| Compound | Symmetry | Case | Theory | Remark | Result | lab value |
|---|---|---|---|---|---|---|
| Ni₂Al₃ | P3̄m1, No. 164 | in the Pt₂Al₃ lattice | DFT (PBE) | - | density of states N(E) averaged over approximately EF ± 0.2 eV 0.305 states/eV per atom; Drude ħω_p (rms average over x, y and z) 4.922 eV; Drude ħω_p (ab-plane component) 5.230 eV; c-axis Drude plasma frequency 4.239 eV; directionally averaged resistivity–mean free path product 14.96 10⁻¹⁶ Ω m²; (ρλ)_ab 13.34 10⁻¹⁶ Ω m² | - |
| CoAl4 | Ccce | - | DFT (PBEsol) | - | density of states N(E) averaged over approximately EF ± 0.2 eV 0.665 states/eV per atom | - |
| Hf3Si2 | P4/mbm | - | SCAN | - | density of states N(E) averaged over approximately EF ± 0.2 eV 0.655 states/eV per atom | - |
| Ba2TiTaO6 | P4/mmm | - | DFT (PBE) | - | density of states N(E) averaged over approximately EF ± 0.2 eV 0.226 states/eV per atom; isotropic shear modulus μ (Hill approximation) 100.9 GPa; polycrystalline Young's modulus (Hill) 249.6 GPa; C11 288.0 GPa; C12 79.12 GPa; C13 95.35 GPa | - |
| Ag₅CdSn₂ | Pmm2, No. 25 | +2% axial strain along [100] at fixed cross-section | DFT (PBEsol) | - | density of states N(E) averaged over approximately EF ± 0.2 eV 0.268 states/eV per atom; E_strained − E_unstrained 2.928 meV per atom; stress along the uniaxial loading direction (positive for tension) 2.312 GPa | - |
| Ga₂Al₂N₃As | Pm, No. 6 | uniaxial strain ∥ [100]: +2% | r2SCAN meta-GGA | - | density of states N(E) averaged over approximately EF ± 0.2 eV 0.052 states/eV per atom | - |
| TiPdGe | P6̄2m, No. 189 | - | DFT (PBE) | - | density of states N(E) averaged over approximately EF ± 0.2 eV 0.502 states/eV per atom | - |
| lanthanum iron oxide | R3̄c, No. 167 | initially R3̄c | revPBE | - | density of states N(E) averaged over approximately EF ± 0.2 eV 0.509 states/eV per atom; spin polarization near EF -64.23 %; maximum site-projected spin moment 2.642 μB | LaFeO3 (orthorhombic perovskite, Pnma): ordered moment 4.6 μB (for Fe) |
| Fe₂CoPt₃Ni₂ | Pmm2, No. 25 | - | DFT-LDA | - | density of states N(E) averaged over approximately EF ± 0.2 eV 0.798 states/eV per atom; spin polarization near EF -45.85 %; maximum site-projected spin moment 2.971 μB | - |
| Sn3Ge5 | Cm | +6.75% shear strain between [010] and [100] | DFT (PBEsol) | - | density of states N(E) averaged over approximately EF ± 0.2 eV 0.165 states/eV per atom | - |
| V3BiSb | R-3m | +0.5% biaxial strain in the (0001) plane | DFT (PBEsol) | - | density of states N(E) averaged over approximately EF ± 0.2 eV 1.129 states/eV per atom; E_strained − E_unstrained 0.633 meV per atom; average in-plane stress (tensile positive) 1.000 GPa | - |
| Ba₂HfRuO₆ | P4/mmm, No. 123 | (001) biaxial strain, ε∥ = +1.6%, ε⊥ = 0 | r2SCAN meta-GGA | not the ground state | density of states N(E) averaged over approximately EF ± 0.2 eV 0.239 states/eV per atom; spin polarization near EF -76.40 %; maximum site-projected spin moment 1.593 μB; average in-plane stress (tensile positive) 5.794 GPa | - |
| WReS₂Se₂ | P6̄m2, No. 187 | biaxial ε∥ = +1.5%, (0001) plane | r²SCAN+rVV10 | - | density of states N(E) averaged over approximately EF ± 0.2 eV 0.546 states/eV per atom; E_strained − E_unstrained 4.509 meV per atom; average in-plane stress (tensile positive) 2.310 GPa | - |
| TiPtSe4 | P2/m | - | DFT (PBE) | doubtful | density of states N(E) averaged over approximately EF ± 0.2 eV 0.250 states/eV per atom | - |
| AlTiGeN | P-6m2 | at 6 GPa | rev-vdW-DF2 | - | density of states N(E) averaged over approximately EF ± 0.2 eV 0.285 states/eV per atom | - |
| Hf₂TaS₅Se | P3m1, No. 156 | - | DFT-LDA | - | density of states N(E) averaged over approximately EF ± 0.2 eV 0.290 states/eV per atom | - |
| L10 AuCu | - | biaxial ε∥ = +1%, (001) plane | r²SCAN+D4 | - | density of states N(E) averaged over approximately EF ± 0.2 eV 0.294 states/eV per atom; average Fermi velocity 12.10 10⁵ m/s | - |
| Ga3In2Sb5 | R3m | - | DFT (PBE) | doubtful | density of states N(E) averaged over approximately EF ± 0.2 eV 0.026 states/eV per atom | - |
| GeSi₂C₂Sn | Imm2, No. 44 | uniaxial strain ∥ [010]: -0.5% | r2SCAN meta-GGA | - | density of states N(E) averaged over approximately EF ± 0.2 eV 0.224 states/eV per atom | - |
| Ta₄GeC₃ | P4̄3m, No. 215 | uniaxial strain ∥ [001]: +0.5% | DFT-LDA | - | density of states N(E) averaged over approximately EF ± 0.2 eV 0.363 states/eV per atom; E_strained − E_unstrained 0.164 meV per atom; stress along the uniaxial loading direction (positive for tension) 0.747 GPa | - |
| elemental bismuth | Fm3̄m, No. 225 | - | r2SCAN meta-GGA | doubtful | density of states N(E) averaged over approximately EF ± 0.2 eV 0.712 states/eV per atom | - |
| TaMoS₂Se₂ | - | ultrathin sheet | DFT-LDA | - | density of states N(E) averaged over approximately EF ± 0.2 eV 0.604 states/eV per atom | - |
| WMo₅ | P4/mmm, No. 123 | uniaxial strain ∥ [001]: -2.4% | DFT (PBEsol) | - | density of states N(E) averaged over approximately EF ± 0.2 eV 0.575 states/eV per atom; E_strained − E_unstrained 12.20 meV per atom; stress along the uniaxial loading direction (positive for tension) -10.79 GPa | - |
| V₂TaWC₄ | C2/m, No. 12 | - | DFT (PBE) | - | density of states N(E) averaged over approximately EF ± 0.2 eV 0.438 states/eV per atom | - |